Simulation summary

FeGaO4 [I41md] by PBEsol+DMFT -> calculated band gap E_g 1.23 eV
hexagonal molybdenum disilicide, uniaxial strain ∥ [11-20]: -1.5% by Hartree-Fock -> calculated band gap E_g 5.42 eV
HgS [P3m1] by HSE06 -> calculated band gap E_g 0.35 eV; vs experiment: HgS (P3121): band gap 2.1 eV (red form)
RbPrSe2 [R-3m], at 1 GPa by HSE06 -> calculated band gap E_g 0.00 eV
Sc6RuTe2 [P-62m, No. 189] by r2SCAN -> calculated band gap E_g 0.00 eV
BeCu4S5 [R3m, No. 160] by HSE06 -> calculated band gap E_g 0.00 eV
ordered GaTe0.5Se0.5 [P63mc, No. 186], -0.8% biaxial strain parallel to (0001) by HSE06@PBE -> calculated band gap E_g 1.23 eV; vs experiment: GaTe0.5Se0.5 (alloy, monoclinic, C2/m): band gap 1.8 eV (nanostructure, photoluminescence)
C4H10Br2AuN10 [P-1, No. 2] by HSE06+D3(BJ) (remark: doubtful: the cells may be in different spin or electronic states, so their differences needn't come from the stated change) -> calculated band gap E_g 0.00 eV
Zn5HgTe6 [P1, No. 1] by r2SCANh -> calculated band gap E_g 0.98 eV
Zr2MoSn2Se10 [P3m1, No. 156] by rev-vdW-DF2 -> calculated band gap E_g 0.00 eV
dibromogermane [C2/m, No. 12] by HSE06 -> calculated band gap E_g 3.13 eV
Y2Mn3NiSi4 [P-4m2, No. 115] by HISS -> calculated band gap E_g 0.00 eV
Pt16BiSb [C2/m] by HSE06 -> calculated band gap E_g 0.00 eV
NdMgPO [R-3m, No. 166], -0.8% biaxial strain parallel to (11-20) by HSE06 -> calculated band gap E_g 2.56 eV
CH4N2O [P21/c] by HSE06+D3 -> calculated band gap E_g 6.31 eV
C8H10P2 [P21/c, No. 14], at 4 GPa by HSE06+D3(BJ) -> calculated band gap E_g 3.95 eV
MgPbSSe [P-6m2, No. 187], (0001)-plane biaxial strain: +1.6%, cell clamped out of plane by LDA -> calculated band gap E_g 0.67 eV
In5Ga3As8 [C2/m], on the lattice of In5Ga3Sb8 by HSE06 -> calculated band gap E_g 0.00 eV
MgLi2SnS4 [P-42m, No. 111] by r2SCANh -> calculated band gap E_g 2.95 eV
RbCoCrF6 [P312, No. 149] by r2SCAN -> calculated band gap E_g 0.00 eV
Mn4CoPtNi4 [P4/m], +3% biaxial strain in the (001) plane by PBEsol+DMFT (remark: not the ground state) -> calculated band gap E_g 0.00 eV
Ti2MnFe [Pm-3m, No. 221] by PBEsol+DMFT -> calculated band gap E_g 0.00 eV
Fe5Co2Ni [P4/mmm, No. 123] by PBEsol+DMFT -> calculated band gap E_g 0.00 eV
Ti2Si2MoC5 [P3m1, No. 156], P3m1 atomic arrangement with 25% mixed pairs by HSE06 -> calculated band gap E_g 0.00 eV